First-principles data

Calculations on tetragonal TcKRb₂O₄ (No. 82) (under 7.5 GPa pressure) with HSE06 yield a calculated band gap of 2.4 eV.

Calculations on rhombohedral MgB₂GeO₆ (No. 148) with r2SCAN yield a formation energy of -2.5 eV/atom.

With PBEsol+DMFT, we obtain for AlB2-type MnB₂ (under +3.38% shear between [0001] and [112̄0]) a largest lasting moment of a d shell in the paramagnet of 1.799 μB and a largest instantaneous moment of a d shell of 2.490 μB.

Calculations on zinc-blende ZnS (No. 216) (-0.8% isotropic strain within the (110) plane) with PBEsol yield a volume of 19 Å³/atom. As measured, unstrained ZnS (F-43m) has a volume of 19.84 Å³/atom (diffraction).